Calculated properties

Compound  Symmetry  System  Theory  Remark  Work function [eV]  lab value
titanium nickel silicide TiNiSi₂  Pmn2₁, no. 31  (100) slab, t_film = 5.7 Å  PBE  -  4.4  -
Ta2WMo2  Fmmm  (010) surface, 4.6 Å film  LDA  -  4.5  -
Sb (antimony)  -  film, in (112̄0) orientation,, around 9 Å in thickness  PW91  -  4.4  -
ZrSi2-type hafnium digermanide  -  (001) slab, t_film = 9.3 Å  LDA  -  4.5  -
Ti2HfCN2  Immm  (010) surface, 4.4 Å film  r²SCAN  -  2.5  -
hafnium tantalum carbide Hf₂TaC₃  I4/mmm, no. 139  (001) slab, t_film = 20.4 Å  PBEsol  -  3.5  -
MnTe (manganese telluride)  P6₃/mmc, no. 194  (112̄0) slab, t_film = 4.1 Å  PBEsol  not the ground state  4.7  MnTe (P63mc): work function 4.2 eV (film, UPS)
rock-salt indium nitride  -  (110) slab, t_film = 6.7 Å  PBE  -  4.6  -
In (indium)  -  film, in (110) orientation,, thickness of about 10 Å, with substitution of the outermost In by Li  PBE  -  3.3  -
hafnium zirconium niobium nitride HfZrNbN₃  P3m1, no. 156  (112̄0) slab, t_film = 7.9 Å  PBEsol  -  3.4  -
SrFe₂As₂ (Sr-122)  I4/mmm, no. 139  (101) slab, t_film = 11.1 Å  PBEsol  -  4.3  -
scandium indium gallium nitride ScInGaN₃  P3m1, no. 156  (112̄0) slab, t_film = 4.8 Å  RPBE  -  4.2  -
ordered Zr₀.₅Ti₀.₅N  R3̄m, no. 166  (112̄0) slab, t_film = 4.6 Å  LDA  -  3.4  -
tantalum vanadium selenide Ta₃VSe₈  C2/m, no. 12  freestanding sheet, 1-layer slab  PBE+D3(BJ)  -  4.8  -
CaAl2Si2  P-3m1  (11-20) surface, 6.2 Å film  PBEsol  -  4.2  -
WMnAs  P4/nmm  (100) surface, 9.4 Å film  LDA  doubtful  4.7  -
YAlSi  Cmcm  (110) surface, 7.4 Å film  WC  -  3.6  -
Ru-Ni compound RuNi  P4/mmm, no. 123  (110) slab, t_film = 12.8 Å  PBE  -  4.9  -
Mo-Pt compound MoPt₂  Immm, no. 71  (001) slab, t_film = 16.5 Å  r2SCAN+rVV10  -  5.6  -
MoP  P-6m2  (11-20) surface, 8.1 Å film  LDA  -  4.8  -
Ti4CN3  C2/m  (010) surface, 6.0 Å film  PBEsol  -  3.6  -
Ru-Ir compound RuIr  P4/mmm, no. 123  (110) slab, t_film = 5.7 Å  PBE  -  5.1  -
TiSi (titanium monosilicide)  Cmmm, no. 65  (010) slab, t_film = 16.5 Å  PBE  -  3.6  -
PdNi3  Pmmn  (100) surface, 4.1 Å film  LDA  -  5.4  -